DFT results

Q: What does r2SCAN give for Bi replacing Cd (Bi_Cd) in ordered Zn0.5Cd0.5Te (#115) (Bi doping level: 25%) (remark: doubtful: the moment doesn't fit the electron count, so bands are partly filled on this k-mesh)?
A: The net spin moment of the cell is 0.648 μB and the largest spin moment on one atom is 0.187 μB.

Task: estimate the SevenNet-0 (machine-learned potential) result for a (10-10)-oriented HfZr2N3 surface (#164) (d_slab = 5.5 Å).
Answer: surface energy 1.99 J/m²

Q: What does PET-OMAD-S (machine-learned potential) give for B4SbAs3 (#215)?
A: The transverse speed of sound in a polycrystal is 4.147 km/s and the elastic Debye temperature is 556.8 K.

Q: What does r2SCAN give for a (001) slab of molybdomenite (lead selenite) (d_slab = 19.2 Å)?
A: The electron affinity is 2.08 eV.

Task: estimate the PBE+D3 result for As substituting for Bi (site 6 of 6) in GaAlBi2 (P1) (1 in 12).
Answer: calculated gap between filled and empty levels 0.000 eV

Q: What does HSE06@PBE give for a neutral Se vacancy (V_Se) in ordered ZnS0.5Se0.5 (#21) (+0.75% biaxial strain in the (110) plane (cubic {100}), 32-atom supercell)?
A: The calculated widest gap near the Fermi level is 2.286 eV and the calculated gap between filled and empty levels is 2.286 eV.

Q: What does PBE give for a neutral O vacancy (site 3 of 3) in ZrTi3O8 (C222) (36-atom cell)?
A: The mean outward shift of the defect site's first shell of neighbours is 0.159 Å and the largest shift of a host atom is 0.195 Å.

Q: What does PW91 give for ordered Ga0.6Al0.4N (#119)?
A: The calculated widest gap near the Fermi level is 2.401 eV and the calculated gap between filled and empty levels is 2.401 eV.
In the lab, Ga0.6Al0.4N (alloy, wurtzite, P63mc) shows a band gap of 4.22 eV (film, 295 K, optical transmission).

Task: estimate the PET-MAD-S 1.6 (machine-learned potential) result for Al substituting for Sn in AuSn (Cmcm) (under -1.5% of biaxial strain in the (11-20) plane, 1 in 16).
Answer: substitution energy -0.31 eV

Task: estimate the PBE result for Te substituting for As in CuPt-ordered Ga2PAs (R3m) (25% Te).
Answer: lattice constant a 4.033 Å, lattice constant c 19.89 Å, mean distance from the doped site to its 4 nearest neighbours 2.707 Å and change in volume per atom 4.888 %

Task: estimate the PBEsol result for the (100) surface of ZrCuSiAs (P4/nmm) (5.5 Å film).
Answer: work function 4.62 eV

Task: estimate the r2SCAN result for neutral In on the Co site (In_Co) in shandite-type Co3In2S2 (28-atom supercell, referenced to the pure elements).
Answer: formation energy 1.47 eV

Q: What does r2SCAN give for a (101)-oriented theta-Al2Cu surface (#140) (d_slab = 9.4 Å)?
A: The mean distance to the nearest neighbour is 2.484 Å, the distance between the film's outermost nuclei is 8.111 Å and the shortest distance between two atoms is 2.421 Å.

Task: estimate the PBE+D3(BJ) result for a 2D sheet of ZnI2O6 (#143) (1 ML).
Answer: height between the outermost atoms 3.226 Å and lattice constant a 5.705 Å

Task: estimate the r2SCAN result for Sc8InGaAl2N12 (#2).
Answer: lattice constant a 6.282 Å, lattice constant b 6.283 Å and lattice constant c 8.209 Å

Task: estimate the HSEsol result for a (10-10)-oriented Ga3ScAl2N6 surface (#157) (d_slab = 14.5 Å).
Answer: ionization energy 6.80 eV

Q: What does LDA give for the (10-10) surface of C14 Laves phase NbFe2 (P63/mmc) (8.1 Å film)?
A: The density of states within about 0.2 eV of the Fermi level is 1.579 states/eV per atom, the spin polarisation near the Fermi level is -11.75 % and the largest spin moment on one atom is 2.032 μB.

Q: What does PBE give for In replacing Ta (In_Ta) (site 1 of 4) in TaSiC2 (#156) (1 of 12 replaced) (remark: doubtful: it includes the strain energy of another functional's geometry)?
A: The substitution energy is 1.08 eV.

Q: What does PBEsol give for a (11-20)-oriented CoAg surface (#187) (d_slab = 6.7 Å)?
A: The surface energy is 1.29 J/m².

Q: What does r2SCAN give for Bi replacing Pb (Bi_Pb) in Pb2ZrTiO6 (PZT 50/50) (#25) (Bi doping level: 12.5%) (remark: doubtful: the moment doesn't fit the electron count, so bands are partly filled on this k-mesh)?
A: The calculated widest gap near the Fermi level is 2.600 eV and the calculated gap between filled and empty levels is 0.000 eV.

Task: estimate the HSE06@PBE result for Zn6SSe5 (#8).
Answer: calculated smallest direct gap 2.232 eV

Q: What does PBE give for Sb replacing Ge (Sb_Ge) (site 2 of 3) in ordered Ge1.5Si1.5N4 (#6) (1 of 6 replaced)?
A: The calculated widest gap near the Fermi level is 1.951 eV and the calculated gap between filled and empty levels is 0.000 eV.

Q: What does r2SCAN give for a (11-20)-oriented beta-potassium bismuth sulfide surface (d_slab = 10.2 Å)?
A: The mean distance to the nearest neighbour is 2.812 Å, the distance between the film's outermost nuclei is 8.720 Å and the shortest distance between two atoms is 2.615 Å.

Q: What does PBEsol give for a (110)-oriented chalcopyrite silver indium sulfide surface (#122) (d_slab = 4.1 Å)?
A: The surface energy is 0.36 J/m².

Task: estimate the PET-MAD-S 1.6 (machine-learned potential) result for a neutral Si vacancy (V_Si) (site 1 of 2) in Pd6GeSi2 (#143) (27-atom supercell, referenced to the pure elements).
Answer: formation energy 2.20 eV

Task: estimate the PBEsol+D3 result for a 2D sheet of Cu3Bi2 (#164) (N = 2 layers).
Answer: calculated band gap 0.00 eV

Q: What does PBEsol give for Zn replacing Ni (Zn_Ni) in MnFeNi6 (#225) (1 of 24 replaced)?
A: The density of states within about 0.4 eV of the Fermi level is 0.831 states/eV per atom, the spin polarisation near the Fermi level is -23.54 %, the net spin moment of the cell is 37.92 μB and the largest spin moment on one atom is 3.077 μB.

Q: What does RPBE give for Sb replacing Zn (Sb_Zn) in ZnSiAs2 (zinc silicon arsenide) (#160) (1 of 7 replaced)?
A: The density of states within about 0.4 eV of the Fermi level is 0.242 states/eV per atom.

Task: estimate the PW91 result for a (11-20)-oriented Ga2AlP2Sb surface (#156) (d_slab = 4.1 Å).
Answer: electron affinity 3.49 eV

Q: What does PBE give for a (100)-oriented KLaTi2O6 surface (#121) (d_slab = 8.3 Å)?
A: The surface energy is 0.79 J/m².

Q: What does PET-OMAD-S (machine-learned potential) give for a (010)-oriented In3P2As surface (#44) (d_slab = 6.3 Å)?
A: The surface energy is 0.71 J/m².

Q: What does SevenNet-l3i5 (machine-learned potential) give for B3 aluminum phosphide?
A: The volume is 20.8 Å³ per atom.